First-principles data

optB86b-vdW gives the (11-20) facet of PdCo2NiGe2 in No. 156 (6.0 Å film) a WF of 4.9 eV.
HSE03 gives a neutral Ti-on-Zr antisite in a sheet of Zr2TiTe6 (27-atom cell) a WF of 5.0 eV.
DFT-PBEsol predicts that a (110) film of LaSc2Al3 (about 12 Å thick (on the ordered crystal's own axes), with Zn for the outermost Al) has a WF of 3.4 eV.
DFT-r2SCAN predicts that the (100) facet of MgAg3ZnGa in No. 11 (22.2 Å film) has a WF of 4.1 eV.
DFT-HSE06 gives the (110) facet of Co3Pt2Al in No. 123 (7.6 Å film) a WF of 4.6 eV.
r2SCAN+SOC gives the (100) facet of Ca2LaAu2 in No. 127 (11.8 Å film) a WF of 2.9 eV.
vdW-DF2 predicts that the (100) surface of BaMg2AgGa in I4mm (7.0 Å film) has a WF of 3.4 eV.
DFT-HSE06 predicts that the (101) facet of VMo4Si3 in No. 140 (4.3 Å film) has a WF of 4.5 eV.
optB88-vdW gives the (10-10) surface of Hf6Sn2Ge in P-62m (19.6 Å film) a WF of 4.2 eV.
optB86b-vdW predicts that the (110) facet of linzhiite (iron disilicide) (9.5 Å film) has a WF of 5.0 eV. As measured, FeSi2 (Cmce) has a work function of 4.7 eV (film, ultraviolet photoelectron spectroscopy).
DFT-r2SCAN gives the (100) surface of NpAsTe in P4/nmm (8.1 Å film) (remark: doubtful: the cell isn't fully relaxed) a WF of 4.4 eV.
HSE03 gives the (0001) facet of TaCo3 in No. 194 (6.2 Å film) a WF of 4.8 eV.
DFT-PBEsol predicts that the (110) facet of Ru2RhPt in No. 99 (3.8 Å film) has a WF of 5.3 eV.
DFT-r2SCAN gives the (001) facet of BaPt4In6 in No. 121 (10.0 Å film) a WF of 4.1 eV.
DFT (LDA) gives the (100) surface of BaAuZn2Si in I4mm (6.6 Å film) a WF of 3.2 eV.
DFT-r2SCAN gives the (001) facet of Hf2Nb2C3 in No. 12 (10.7 Å film) a WF of 3.6 eV.
DFT-r2SCAN predicts that the (11-20) facet of Ti3WAl2C2 in No. 156 (4.5 Å film) has a WF of 3.8 eV.
DFT-PBEsol gives the (11-20) surface of La3GeS2 in P-3m1 (6.4 Å film) a WF of 3.0 eV.
DFT-HSE06 gives the (001) facet of Zr2MoGe6 in No. 21 (13.7 Å film) a WF of 3.6 eV.
vdW-DF-cx gives the (110) surface of VW2Cr3 in P4/mmm (6.3 Å film) a WF of 4.7 eV.
optPBE-vdW gives the (110) facet of cerium(III) nitride (CeN) in No. 225 (5.3 Å film) a WF of 2.7 eV.
sX-LDA predicts that the (111) facet of alpha′-Ag3In (7.2 Å film) (remark: doubtful) has a WF of 4.4 eV.
r2SCAN+SOC predicts that the (100) facet of Zr2AlSi2 in No. 71 (7.7 Å film) has a WF of 4.2 eV.
DFT-r2SCAN gives the (100) facet of Hf2TaSi2 in No. 127 (10.2 Å film) a WF of 4.0 eV.